Simulation summary

1. monoclinic ordered Al0.8Ga0.2As0.2Sb0.8 (Cm, monoclinic): PET-OMAD-S (machine-learned potential) bulk modulus K 53 GPa
2. YCl (R-3m), sheet, 3 layers: PBE+D3(BJ) energy of cleavage 0.24 J m⁻²
3. Au2In3Sb (R3m), under +2% of biaxial strain in the (0001) plane (on the ordered crystal's own axes): optB88-vdW (remark: doubtful) density of states N(E) averaged over approximately E_F ± 0.4 eV 0.339 states/eV per atom
4. orthorhombic Ni2GaSb (Pmn2_1, orthorhombic), (1 0 0) facet, slab thickness = 7.3 Å: PBE vacuum work function 4.51 eV
5. Y2O3 (Pbcn), (010) surface, 11.6 Å film: PET-MAD-S 1.6 (machine-learned potential) specific surface energy 1.68 J m⁻²; vs experimental value: Y2O3 (cubic, Ia-3): mean surface energy 1.66 J/m² (surface enthalpy)
6. Co2Pt3CuAl6 (Pmm2): PBEsol mean atomic volume 13.1 Å³ per atom
7. pyrite-type SnO2 (Pa-3, cubic), (0 0 1) facet, slab thickness = 7.8 Å: SevenNet-0 (machine-learned potential) specific surface energy 1.32 J m⁻²
8. monoclinic ordered Al0.2Ga0.8P0.8Sb0.2 (Cm, monoclinic): PET-MAD-S 1.6 (machine-learned potential) Hill shear modulus 44.11 GPa, Young's modulus (Voigt–Reuss–Hill average) 109.7 GPa, Γ-point frequency of the computational cell's topmost phonon branch 426.7 cm^-1, enthalpy of mixing ΔH_mix from the Imm2 end members Ga5P4Sb and Al5P4Sb -8.445 meV/atom
9. rock-salt YN (Fm-3m, cubic), (1 1 0) facet, slab thickness = 3.5 Å: SCAN (remark: doubtful: it includes the strain energy of another functional's geometry) specific surface energy 1.81 J m⁻²
10. In6PN5 (P31m), (10-10) surface, 16.4 Å film: PBEsol conduction band minimum below the vacuum level 4.76 eV
11. orthorhombic CdAgPO4 (Cmcm, orthorhombic): r2SCAN (remark: doubtful: it includes the strain energy of another functional's geometry) heat of formation -1.76 eV/atom
12. tetragonal ZrSiO (P4/nmm, tetragonal), neutral V_O defect, 24 atoms per supercell, pure elements as reference: MACE-MPA-0 (machine-learned potential) formation energy 5.61 eV
13. orthorhombic ZrSnGe2O8 (C222, orthorhombic): vdW-DF-C09 enthalpy of mixing ΔH_mix from the I-4m2 end members SnGeO4 and ZrGeO4 5.013 meV/atom
14. trigonal ZrSnTe4 (P-3m1, trigonal), Al_Sn defect, 1 of 4 replaced: r2SCAN+D3(BJ) energy of substitution -0.51 eV
15. monoclinic ordered HfSnS3.5Se0.5 (Cm, monoclinic), neutral Se_S defect (site 1 of 5), 24 atoms per supercell, pure elements as reference: MACE-MPA-0 (machine-learned potential) formation energy 0.29 eV
16. rhombohedral AuInSe2 (R3m, rhombohedral), sheet, 3-layer stack: PBE+D3(BJ) average nearest-neighbor distance 2.581 angstrom, distance between the outermost atomic planes 17.38 angstrom, mean interlayer spacing ⟨d⟩ 6.835 angstrom
17. orthorhombic ordered Ta0.5Nb0.5P (Imm2, orthorhombic), (1 0 0) facet, slab thickness = 10.0 Å: PBEsol (remark: doubtful: it includes the strain energy of another functional's geometry) specific surface energy 3.00 J m⁻²
18. Mg2GeSiO6 (R3), neutral Mg-on-Si antisite, 40-atom cell, from the pure elements: PET-OMat-S (machine-learned potential) formation energy 5.27 eV
19. cubic ordered Zn0.5Cd0.5In2O4 (F-43m, cubic): LDA bulk modulus K 155 GPa
20. strontianite (SrCO3) (Pnma, orthorhombic), (0 0 1) facet, slab thickness = 8.4 Å: PBEsol (remark: doubtful) conduction band minimum below the vacuum level 0.74 eV
21. triclinic HfNbTi2O8 (P1, triclinic), neutral Ti_i defect, supercell size: 36 atoms: r2SCAN density of states N(E) averaged over approximately E_F ± 0.4 eV 0.350 states/eV per atom
22. monoclinic Hf5C2N3 (C2/m, monoclinic), S_C defect, 1 of 6 replaced: PBEsol energy of substitution 0.18 eV
23. tetragonal BaPdF4 (I4/mcm, tetragonal): HSE06@PBE computed HOMO-LUMO energy gap ΔE_HL 3.438 eV
24. tetragonal Cr2Tl (I4/mmm, tetragonal), neutral Tl_Cr defect, supercell size: 27 atoms: r2SCAN density of states N(E) averaged over approximately E_F ± 0.4 eV 0.816 states/eV per atom
25. Mo2C (Pbcn), (001) surface, 10.4 Å film: PBEsol average nearest-neighbor distance 2.070 angstrom, z_max − z_min of the slab's atomic positions 8.951 angstrom, smallest interatomic separation 2.033 angstrom
26. LaYO3, (010) film, slab thickness of about 8 Å, indexed in the ordered cell, La atoms nearest the surface replaced with Sc: PBEsol E_vac − E_VBM 4.91 eV
27. InAl2P3, (010) film, thickness ≈ 12 Å, indexed as {110} in the underlying cubic cell, Sb substituted for the outermost P: RPBE computed bandgap 0.40 eV
28. GaP: SevenNet-0 (machine-learned potential) mean atomic volume 20.9 Å³ per atom; vs experimental value: volume 20.24 Å³/atom (diffraction)
29. hexagonal PdNi (P-6m2, hexagonal), (11-20) facet, slab thickness = 9.3 Å: PBEsol net magnetic moment μ 0.55 μB per atom
30. ScInGa2O6 (R3), neutral Sc vacancy, 40-atom cell: PBEsol average displacement of first-nearest-neighbor atoms away from the defect site 0.170 angstrom, largest displacement of a host atom 0.414 angstrom
31. hexagonal CoAg (P-6m2, hexagonal): MACE-MPA-0 (machine-learned potential) mean atomic volume 14.7 Å³ per atom
32. orthorhombic CrI2, sheet, 2-layer stack: LDA (remark: doubtful) energy of cleavage 0.23 J m⁻²